Computed values

Calculations on ZnSe2·5H2O (P21) with r2SCAN+rVV10 yield an energy of formation of -0.93 eV/atom.
Calculations on Na2Mn2P3O9N (P2_13) with r2SCAN+rVV10 yield an energy of formation of -2.24 eV/atom.
Calculations on TmCu2Ge2 (I4/mmm) with r²SCAN yield an energy of formation of -0.52 eV/atom.
With r²SCAN, we obtain for Rb2PbCl6 (Fm-3m) an energy of formation of -1.56 eV/atom. Experiment gives Rb2PbCl6 (Fm-3m) a formation enthalpy of -1293 kJ/mol (single crystal, 298 K).
With PBE, we obtain for BaMgIn (Pnma) an energy of formation of -0.33 eV/atom.
Calculations on Mn3Co6Ge2Si (Immm) with r²SCAN yield an energy of formation of -0.34 eV/atom.
Calculations on Li2SrSi2 (I4/mmm) with r²SCAN yield an energy of formation of -0.35 eV/atom.
With r2SCANh, we obtain for NaSr2LaTi4O12 (P-42m) an energy of formation of -3.41 eV/atom.
With r²SCAN, we obtain for RaLuCuSe3 (C2/m) an energy of formation of -1.60 eV/atom.
With r²SCAN, we obtain for LiMn2O4 (I41/amd) an energy of formation of -2.13 eV/atom. Measurements on LiMn2O4 (Fd-3m) find a formation enthalpy of -1381 kJ/mol (298 K).
With PBE, we obtain for Ca2Y2S5 (C2/m) an energy of formation of -2.14 eV/atom.
Calculations on HgAsO3 (P-31m) with r2SCANh yield an energy of formation of -1.06 eV/atom.
Calculations on SrFe2S4 (I422) with r²SCAN yield an energy of formation of -1.12 eV/atom.
With PBE, we obtain for RbCu2VS4 (Ama2) an energy of formation of -0.85 eV/atom.
Calculations on TbAu2Cd (Fm-3m) with r²SCAN yield an energy of formation of -0.74 eV/atom.
Calculations on SnGeF8 (Cmmm) with r2SCAN+rVV10 yield an energy of formation of -2.62 eV/atom.